monoclinic CGe2Si4Sn (Pm), ε_biax = +2% in the (001) plane | HSE06 hybrid DFT | calculated energy band gap 0.0 eV
trigonal Mo2S2Se4Sn (P3m1) | DFT-LDA | cell volume per atom 21 Å^3/atom
tetragonal GeIn2MgN4 (I-4) | GGA-PBEsol | hole effective mass (harmonic mean over directions) 0.330 m0 | G_VRH 67.67 GPa | aggregate Young's modulus Y (VRH) 175.7 GPa | elastic tensor component C11 194.1 GPa | elastic tensor component C12 121.8 GPa
Ca3SiO5 (P-43m) | WC | calculated energy band gap 3.4 eV
PdIn (P213) | GGA-PBEsol | cell volume per atom 18 Å^3/atom
tetragonal Be2GeP4Sn (I-4) | HSE06 hybrid DFT | calculated energy band gap 1.6 eV
tetragonal MgO3Zn2 (I-4m2), under 10 GPa | GGA-PBEsol | calculated energy band gap 1.6 eV [measured: MgO3Zn2 (alloy, P63mc): band gap 3.99 eV (film, optical transmission)]
monoclinic lutetium dititanate (Lu2Ti2O7) (C2/m), +1.5% [001] uniaxial strain | HSE06 hybrid DFT (remark: without LO-TO splitting) | highest optical phonon frequency at Γ 864 cm-1
orthorhombic Be4TiZr (Immm), ε_biax = -0.5% in the (001) plane | r2SCAN meta-GGA | a-axis length 3.706 angstrom | unit-cell edge length b 6.103 angstrom | cell parameter along the c axis 6.584 angstrom | density ρ 3.906 g cm⁻³ | nearest-neighbor distance averaged over all atoms 2.311 angstrom | minimum first-shell distance around Ti 2.554 angstrom
cubic La3MgO (Pm-3m) | SCAN+rVV10 | cell volume per atom 26 Å^3/atom
orthorhombic yttrium orthoniobate (YNbO4) (Cmcm) | HSE06 hybrid DFT | calculated energy band gap 5.9 eV [measured: YNbO4 (C2/c): band gap 4.1 eV]
trigonal HgS2TeZn2 (P3m1) | HSE06 hybrid DFT | cell volume per atom 25 Å^3/atom
orthorhombic OPdRb2Se (Imm2), +5.4% shear, axes [010] and [001] | HSE06 hybrid DFT | nearest-neighbor distance averaged over all atoms 2.488 angstrom | minimum first-shell distance around Pd 2.169 angstrom | maximum distance from Pd to its first-shell neighbors 2.403 angstrom
Zr3AgAu5Al3 (Imm2) | N12 | ΔEf -0.4 eV per atom
RbY2TlS4 (P-6m2) | GGA-PBEsol | bulk modulus 49 GPa
In3GaAs4 (P-4m2), +1.5% biaxial strain in the (110) plane | r2SCAN meta-GGA | out-of-plane strain ε⊥ for the (110) orientation -1.531 %
orthorhombic Sc2SnZn2 (Cmmm) | vdW-DF3-opt1 | electronic DOS in a window of about ±0.2 eV centered on the Fermi energy 0.865 states/eV per atom
triclinic Cu4GeS3Se5SiZn2 (P1) | r2SCAN meta-GGA | cell volume per atom 20 Å^3/atom
rhombohedral Ag2Cl6CsRh (R-3) | vdW-DF3-opt2 | conduction-band effective mass 2.44 m0
rhombohedral Al4As2PSb (R3m), under 1.5 GPa | HSE12s | calculated energy band gap 0.9 eV
NbAu2 (P6/mmm), at 12 GPa | vdW-DF-cx | electronic DOS in a window of about ±0.2 eV centered on the Fermi energy 0.297 states/eV per atom | mean Fermi velocity ⟨vF⟩ 6.557 10⁵ m/s
RuO2 (P42/mnm) | r2SCAN meta-GGA | electronic DOS in a window of about ±0.4 eV centered on the Fermi energy 0.602 states/eV per atom
orthorhombic CN3Nb2W2 (Amm2), fixed Ta2Nb2CN3 cell | BEEF-vdW | electronic DOS in a window of about ±0.2 eV centered on the Fermi energy 0.291 states/eV per atom
orthorhombic CrIr (Pmma) | GGA-PBEsol | lowest q = 0 optical phonon frequency ν_opt (minus sign if imaginary) 107.7 cm-1